DFT results

NiGaSn in F-43m was studied in r2SCAN, where its cell volume per atom equals 17 Å³/atom.
Within r2SCAN, Y2SeOF2 in P4mm is found to have a cell volume per atom of 16 Å³/atom.
Hf2GaBi3 in P-4m2 was studied in r2SCAN, where its cell volume per atom equals 24 Å³/atom.
NbTa2Ru3 in Cmmm was studied in r2SCAN, where its cell volume per atom equals 16 Å³/atom.
rock-salt AlN (at 5 GPa) was studied in r2SCAN, where its cell volume per atom equals 8 Å³/atom. Experiment gives AlN (P63mc) at ambient pressure a volume of 10.43 Å³/atom (diffraction).
SiC in C2/m was studied in PBEsol, where its cell volume per atom equals 11 Å³/atom. In experiments on SiC (51-layer polytype, R3m), the volume is 10.34 Å³/atom (diffraction).
CdAlAsSe in R3m (-1% biaxial strain in the (0001) plane) was studied in r2SCAN, where its cell volume per atom equals 25 Å³/atom.
Within r2SCAN, K2AcScSe4 in P2/m is found to have a cell volume per atom of 31 Å³/atom.
Within r2SCAN, PdC2 in Pa-3 is found to have a cell volume per atom of 10 Å³/atom.
Within r2SCAN, NbMnRuIr in F-43m (+0.5% biaxial strain in the (111) plane) is found to have a cell volume per atom of 15 Å³/atom.
beta-ZnMoO4 (-3% biaxial strain in the (100) plane) was studied in PBEsol, where its cell volume per atom equals 10 Å³/atom. Experimentally, unstrained ZnMoO4 (P-1) has a volume of 14.27 Å³/atom (diffraction).
Within r2SCAN, FrRb2Ag3As2 in R-3m is found to have a cell volume per atom of 31 Å³/atom.
K2RhO2F in P-3m1 was studied in SCAN+rVV10, where its cell volume per atom equals 14 Å³/atom.
Within PET-MAD-S 1.6 (machine-learned potential), Mo2WB6 in R-3m is found to have a cell volume per atom of 9 Å³/atom.
Within AM05, La10CuAu in I4/mmm is found to have a cell volume per atom of 31 Å³/atom.
Li6NCl3 in P-3m1 was studied in HSE06, where its cell volume per atom equals 14 Å³/atom.
Within r2SCAN, Au2AgInSb in P3m1 is found to have a cell volume per atom of 23 Å³/atom.
CuSnP2 in I-42d was studied in PBEsol, where its cell volume per atom equals 21 Å³/atom.
InAl2P2N in I-4m2 was studied in LDA, where its cell volume per atom equals 17 Å³/atom.
TiV2CN2 in I4mm was studied in PBEsol, where its cell volume per atom equals 9 Å³/atom.
NbAuAl in P-6m2 was studied in PBEsol, where its cell volume per atom equals 17 Å³/atom.
TePI in P3m1 was studied in HSE06+D3, where its cell volume per atom equals 29 Å³/atom.
Within optPBE-vdW, Bi2Sb2SSeTe4 in Cm (-2% uniaxial strain along [001]) is found to have a cell volume per atom of 33 Å³/atom.
β-KrF2 (at 1 GPa) was studied in r2SCAN+rVV10, where its cell volume per atom equals 18 Å³/atom.